[DFT (LDA)] rock salt AsSc (Fm-3m, cubic), compare: elements: V_LDA = 19.18 Å³/atom, LDA formation energy = -1.467 eV/atom; vs measured: volume = 20.39 Å³/atom (diffraction), formation enthalpy = -272.7 kJ/mol (NaCl type, 298 K)
[DFT (r2SCAN)] Ni2BeH (P-4m2): net magnetization = 0.00 Bohr magnetons per atom
[DFT (PBE)] B2 RuV (Pm-3m, cubic): density ρ = 9.28 g/cm^3, energy above the lowest-energy combination of other phases = -11 meV atom⁻¹, E_coh = 6.30 eV/atom, density of states at the Fermi level = 1.43 per eV per atom
[r²SCAN+U] Ag5NiCl12 (P-1): maximum local moment m_max = 1.69 μ_B, spontaneous magnetization = 0.00 T, energy change from FM to the most stable non-FM ordering = -1 meV per magnetic atom
[DFT (r2SCAN)] AuCs5Sn4 (P-4m2, tetragonal): cell volume per atom = 54.1 Å³/atom
[DFT (LDA)] Ni2Si3 (P-3m1, trigonal): calculated band gap Eg = 0.00 eV
[DFT (PBE)] Er7Ni2Te2 (Imm2, orthorhombic) (remark: 4f moments left out): net magnetization = 0.00 Bohr magnetons per atom
[DFT (PBE)] AgAlO2 (I-42d, tetragonal): density ρ = 5.29 g/cm^3, energy above the lowest-energy combination of other phases = 79 meV atom⁻¹, E_coh = 4.91 eV/atom
[DFT (r2SCAN)] RbPtH (Cmcm): density ρ = 6.51 g/cm^3, E_coh = 3.24 eV/atom
[DFT (r2SCAN)] HgY (Pm-3m, cubic): E_f = -0.59 eV/atom
[HSE06+D3] YOCl (P4/nmm): cell volume per atom = 16.2 Å³/atom; vs measured: volume = 16.75 Å³/atom (diffraction)
[DFT (r2SCAN)] YbUO2N (Pnma): E_f = -2.86 eV/atom
[DFT (r2SCAN)] AuSnY2Zn2 (P3m1, trigonal): bulk modulus = 80 GPa
[r²SCAN+U] CoLi2MnO4 (P4122, tetragonal): E_f = -1.89 eV/atom
[a fit to the RPA's screening (on r²SCAN's bands)] CdP2Si chalcopyrite: screening parameter μ = 1.24 Å⁻¹
[DFT (r2SCAN)] O6Ra2TcTi (Amm2, orthorhombic): net magnetization = 0.00 Bohr magnetons per atom